DFT results

Pr2BC [C2/m]
functional: r2SCAN+rVV10
energy of formation: -0.37 eV/atom

Na2CaP4O12 [P4/nbm]
functional: r2SCAN
energy of formation: -2.57 eV/atom

Ag2HgGeTe2S2 [C2]
functional: r2SCAN+rVV10
energy of formation: -0.17 eV/atom

Hg2CdSe3 [Cc]
functional: r2SCAN+rVV10
energy of formation: -0.39 eV/atom

tantala [C2/m]
functional: r2SCAN
energy of formation: -3.08 eV/atom
measured: Ta2O5 (phase not stated): formation enthalpy = -2040 kJ/mol (298 K)

Bi4V2O11 [P-1]
functional: r2SCAN
energy of formation: -1.88 eV/atom

orthorhombic manganese phosphide [Pnma]
functional: r2SCAN
energy of formation: -0.56 eV/atom
measured: formation enthalpy = -96.3 kJ/mol (powder)

Dy2Cu(SO4)2(TeO3)2 [P-1]
functional: r2SCAN
energy of formation: -2.00 eV/atom

NiMnO2F2 [P2/c]
functional: r2SCAN+U
energy of formation: -2.03 eV/atom

LaGaOSe2 [Pca21]
functional: r2SCAN
energy of formation: -2.06 eV/atom

LaCu2F6 [C2/m]
functional: r2SCAN
energy of formation: -2.79 eV/atom

Ba2Sr2As2O [I4/mmm]
functional: r2SCAN+rVV10
energy of formation: -1.91 eV/atom

cubic GaMo4Se8
functional: r2SCAN
energy of formation: -0.70 eV/atom

strontium nitride bromide [R-3m]
functional: r2SCAN
energy of formation: -1.52 eV/atom

Al2TeSCl2 [Cm]
functional: r2SCAN+rVV10
energy of formation: -1.26 eV/atom

β-osmium tetraphosphide [P-1]
functional: r2SCAN
energy of formation: -0.47 eV/atom

B1 aluminum nitride
functional: r2SCAN
energy of formation: -1.46 eV/atom
measured: AlN (P63mc): formation enthalpy = -318 kJ/mol, or -1.648 eV/atom (298.15 K)

Sr2MnSn2O8 [C2/m]
functional: r2SCAN+U
energy of formation: -2.40 eV/atom

K2P2S6 [Immm]
functional: r2SCAN+rVV10
energy of formation: -0.80 eV/atom

Al7Te10 [R32]
functional: r2SCAN+rVV10
energy of formation: -0.52 eV/atom

SnP2Se6 [R3]
functional: r2SCAN+rVV10
energy of formation: -0.23 eV/atom

LMP [Cmcm]
functional: r2SCAN+U
energy of formation: -2.52 eV/atom

monoclinic SiP2O7 [P21/c]
functional: r2SCAN
energy of formation: -2.51 eV/atom

Sr2SmCu2NbO8 [I4/mcm]
functional: r2SCAN
energy of formation: -2.61 eV/atom

Ba2Ca2SbAsO [I4mm]
functional: r2SCAN+rVV10
energy of formation: -1.95 eV/atom

MgNiP2O7 [C2]
functional: r2SCAN+U
energy of formation: -2.48 eV/atom

lithium tetrahydroberyllate [P21/c]
functional: r2SCAN
energy of formation: -0.36 eV/atom

LiSrB3S6 [Cc]
functional: r2SCAN
energy of formation: -1.04 eV/atom

SrAu2F12 [P-4m2]
functional: r2SCAN+rVV10
energy of formation: -1.70 eV/atom

MnBr2·2H2O [C2/m]
functional: r2SCAN+U+rVV10
energy of formation: -1.16 eV/atom

CrAsSe4 [C2/m]
functional: r2SCAN+rVV10
energy of formation: -0.35 eV/atom

BaMo3Te3 [P63/m]
functional: r2SCAN+rVV10
energy of formation: -0.73 eV/atom